First-principles data

[PET-MAD-S 1.6+D3(BJ) (machine-learned potential)] triclinic SbAsP₂ (space group #1) (remark: doubtful: it relaxed to a cell whose proportions differ from the given one's by over 8%): V/N = 23 Å3/atom
[GFN1-xTB (tight binding)] orthorhombic TiMoWReS₈ (space group #25) (remark: doubtful: it relaxed to a cell whose proportions differ from the given one's by over 8%): V/N = 17 Å3/atom
[r2SCAN+D3(BJ)] InAlSbAs (space group P3m1): V/N = 28 Å3/atom
[PBEsol] Cu4BiAs2PS4 (space group Pm): V/N = 20 Å3/atom
[PBEsol] orthorhombic GaAl₃SbAs₃ (space group #38): V/N = 24 Å3/atom
[PBE] In4AlB3Sb4As4 (space group Imm2): V/N = 25 Å3/atom
[PBE] orthorhombic bismuth triselenide (space group #62): V/N = 30 Å3/atom [experimental value: volume 28.11 Å³/atom (diffraction)]
[BLYP] zinc-blende CdTe (space group F-43m): V/N = 38 Å3/atom [experimental value: volume 34.01 Å³/atom (diffraction)]
[SevenNet-l3i5 (machine-learned potential)] BNbO4 (space group I41/amd): V/N = 9 Å3/atom [experimental value: volume 8.81 Å³/atom (diffraction)]
[PET-OMat-S (machine-learned potential)] tetragonal HfSnS₄ (space group #119): V/N = 26 Å3/atom
[r2SCAN] tetragonal MgZnF₄ (space group #109): V/N = 11 Å3/atom
[PBEsol] Ta3CN2 (space group Amm2): V/N = 11 Å3/atom
[MACE-MPA-0 (machine-learned potential)] orthorhombic SnSi₃O₈ (space group #47): V/N = 9 Å3/atom
[r2SCAN] orthorhombic Mg₅Al₃ (space group #38): V/N = 20 Å3/atom
[PBE] orthorhombic Ag₃TaS₂Te₂ (space group #35): V/N = 31 Å3/atom
[PBEsol] monoclinic Ta₂Nb₄O₁₅ (space group #8): V/N = 13 Å3/atom
[PBE] trigonal LaY₂Al₃O₉ (space group #164): V/N = 11 Å3/atom
[PBEsol] rhombohedral InAlO₃ (space group #160): V/N = 11 Å3/atom
[r2SCAN] monoclinic potassium wolframate (space group #12): V/N = 18 Å3/atom [experimental value: volume 18.36 Å³/atom (diffraction)]
[PBE] monoclinic Sc₂InAlN₄ (space group #12): V/N = 11 Å3/atom
[PBE] orthorhombic PtCu₄ (space group #71): V/N = 13 Å3/atom
[RPBE] cubic lithia (space group #225): V/N = 9 Å3/atom [experimental value: volume 8.22 Å³/atom (diffraction)]
[MACE-MPA-0 (machine-learned potential)] monoclinic SnGeSi₂O₈ (space group #5): V/N = 17 Å3/atom
[PBE] orthorhombic In₂AsSb (space group #31): V/N = 33 Å3/atom